1. W3MoS4Te4 [#6]: rev-vdW-DF2 computed band gap 0.47 eV
2. RbAuI3 [#12]: HSE06@PBE computed band gap 1.19 eV; vs experiment: band gap = 1.11 eV (distorted double perovskite, monoclinic, powder absorption spectroscopy)
3. TiSiS4 [#115]: PBE0 computed band gap 2.29 eV
4. SiSeS [#24]: HSE06@PBE computed band gap 3.37 eV
5. Bi2OS2, ultrathin sheet: r2SCAN computed band gap 2.29 eV
6. sinoite (disilicon dinitride oxide), (010) facet, 5.5 Å film: HSE06@PBE computed band gap 4.02 eV
7. ordered Si0.5Ge0.5 [#44], (010) facet, 3.9 Å film, hydrogen-capped: HSE06@PBE computed band gap 2.75 eV; vs experiment: Si0.5Ge0.5 (alloy, amorphous): optical gap = 1.43 eV (film, hydrogenated a-Si,Ge:H, about 50 at.% Ge, magnetron sputtered, Tauc plot)
8. Mg3Cd3S3Te2Se [P31m], (10-10) surface, 19.5 Å film: HSE06@PBE computed band gap 2.24 eV
9. fluorite cerium dioxide: HSE06 computed band gap 3.58 eV; vs experiment: band gap = 3.2 eV (fluorite, single crystal, UV-visible absorption)
10. ScCu2N2I [P-6m2]: PBEsol computed band gap 0.00 eV
11. Mg3H2Cl4 [I4/mmm], (100) surface, 3.6 Å film: PBEsol computed band gap 4.27 eV
12. Ni3Sn3Bi [#8]: r2SCAN computed band gap 0.00 eV
13. rock-salt thorium monosulfide, (110) facet, 6.0 Å film: PBEsol computed band gap 0.00 eV; vs experiment: bulk ThS (Fm-3m): band gap = 0 eV (a metal, no gap)
14. MgZn2Te3 [#156]: HSE06@PBE computed band gap 2.24 eV
15. GeSb2S2Te2 [#160], ultrathin sheet, 1 layer: HSE06 computed band gap 0.76 eV
16. beta-Ge3N4 [P63/m]: PBE computed band gap 2.42 eV